* α-quartz germanium dioxide: DFT (PBEsol) average electron effective mass 0.42 m₀
* ordered Si₀.₁Ge₀.₉ (Imm2): GFN1-xTB (tight binding) modulus of rigidity (Hill average) 33.74 GPa, VRH-averaged elastic modulus E 87.05 GPa
* ordered AgTa₀.₅Nb₀.₅O₃ (R3): MACE-MPA-0 (machine-learned potential) heat of formation -2.04 eV per atom
* ytterbium titanate (Fd3̄m): PBE0 (remark: 4f levels left out) calculated electronic band gap 5.01 eV
* Ti₂NbHfSi₄ (Pmmm), P = 2.5 GPa: DFT (PBEsol) cell volume per atom 15.0 Å^3/atom
* Mn₂OSe (P4̄m2), (001)-plane biaxial strain: -1%: rVV10+U magnetization M 0.00 μB/atom
* HgCdMgSe₃ (P3m1): revPBE cell volume per atom 30.1 Å^3/atom
* Al₅BN₆ (R3), [0001] axis strained uniaxially by +1.2%: DFT (PBEsol) average transverse strain -0.237 %
* silica (P1), (001)-plane biaxial strain: -1.2%: Vashishta (force field) energy relative to the unstrained structure 0.782 meV/atom, direction-averaged in-plane stress σip (positive for tension) -0.626 GPa
* WMoSi4 (P4/mmm), -1% uniaxial strain along [110]: PET-OMat-S (machine-learned potential) cell volume per atom 13.5 Å^3/atom
* alpha-Ga2O3 (R-3c), -2.4% biaxial strain in the (0001) plane: GFN1-xTB (tight binding) cell volume per atom 10.1 Å^3/atom; vs expt.: unstrained Ga2O3 (C2/m): volume 10.44 Å³/atom (273 K, diffraction)
* Bi₃InTl₂ (P3̄m1): DFT (PBEsol) cell length a 5.588 Å, unit-cell parameter c 6.521 Å, ρ 10.84 g/cc, avg. NN distance rNN 3.199 Å
* Nb₂VCN₂ (P3m1): AM05 (remark: doubtful: it includes the strain energy of another functional's geometry) heat of formation -1.02 eV per atom
* BiSbTe₃, free-standing 2D crystal: DFT (PBEsol) cell length a 4.290 Å, avg. NN distance rNN 3.039 Å, thickness t measured between outermost atomic centres 7.431 Å, shortest Sb nearest-neighbour distance 2.989 Å, largest Sb–ligand distance in the first coordination shell 3.147 Å
* Cu₁₀HfSr (P6/mmm), (101̄0)-plane biaxial strain: +1.5%: PBEsol0 calculated electronic band gap 0.00 eV
* ScGeSe2I (I-4m2), -2.4% biaxial strain in the (001) plane: DFT (PBEsol) cell volume per atom 28.4 Å^3/atom
* RuSnSr₂O₆ (I4/m): DFT (PBEsol) cell volume per atom 12.7 Å^3/atom
* MgZnAsI (P3m1): PBE+D3(BJ) cell volume per atom 28.5 Å^3/atom
* ordered Sc₀.₁₂₅Al₀.₈₇₅N (Cm), +4.5% shear, axes [100] and [001]: DFT-LDA average electron effective mass 0.34 m₀
* ordered HfSn₀.₅Ge₀.₅O₄ (P2/m): DFT-LDA (remark: doubtful: it includes the strain energy of another functional's geometry) heat of formation -2.88 eV per atom
* CdPbO₂ (P4mm): r2SCAN meta-GGA calculated smallest direct gap 2.002 eV
* Cd₂RbAsS (I4̄m2): mBJ harmonic average of the effective mass of holes over crystal directions 0.261 m₀
* Sn₂LaKO₆ (P4/mmm): DFT-LDA heat of formation -2.52 eV per atom
* tin nitride (I4̄3d): PBE+D3 (remark: doubtful: the gap is so narrow that the bands may be inverted) average electron effective mass 0.13 m₀